Within PET-OMat-S (machine-learned potential), 211 MAX phase AlCNb<sub>2</sub> (-3% (10-10) biaxial strain) is found to have a mean atomic volume of 14.3 Å³/atom.
Within DFT (LDA), half-Heusler InLiSi is found to have a mean atomic volume of 19.1 Å³/atom.
HfNi<sub>2</sub>Si<sub>2</sub> (Fmmm) was studied in PET-OMAD-S (machine-learned potential), where its mean atomic volume equals 13.3 Å³/atom.
Ag<sub>3</sub>Cl<sub>4</sub>Na (Pm-3m) was studied in DFT-PBEsol, where its mean atomic volume equals 20.4 Å³/atom.
Within DFT-r2SCAN, beta-lead dioxide (under an applied pressure of 3 GPa) is found to have a mean atomic volume of 13.9 Å³/atom. As measured, PbO2 (P42/mnm) at ambient pressure has a volume of 13.87 Å³/atom (diffraction).
Within rigid-ion Morse (force field), delafossite copper aluminum oxide (R-3m) (+1% (0001) biaxial strain) is found to have a mean atomic volume of 10.0 Å³/atom. In the lab, unstrained CuAlO2 (R-3m) shows a volume of 10.04 Å³/atom (diffraction).
Within LAK, sphalerite zinc telluride (-3.6% (001) biaxial strain) is found to have a mean atomic volume of 29.0 Å³/atom. Experiment gives unstrained ZnTe (F-43m) a volume of 28.08 Å³/atom (diffraction).
Within PET-OMAD-S (machine-learned potential), K<sub>8</sub>SeTe<sub>3</sub> (Pm-3m) is found to have a mean atomic volume of 42.2 Å³/atom.
Within DFT (LDA), Al<sub>3</sub>AsP<sub>2</sub> (P3m1) is found to have a mean atomic volume of 20.8 Å³/atom.
Within PET-OMAD-S (machine-learned potential), AlInN<sub>2</sub> (Cm) is found to have a mean atomic volume of 12.8 Å³/atom.
Within DFT-PBEsol, CdO (Fm-3m) (at 2 GPa) is found to have a mean atomic volume of 12.7 Å³/atom. Measurements on CdO (Fm-3m) at ambient pressure find a volume of 12.94 Å³/atom (diffraction).
Within DFT-r2SCAN, iridium disulfide (P4<sub>2</sub>/mnm) is found to have a mean atomic volume of 17.7 Å³/atom. Experiment gives IrS2 (Pnma) a volume of 16.54 Å³/atom (diffraction).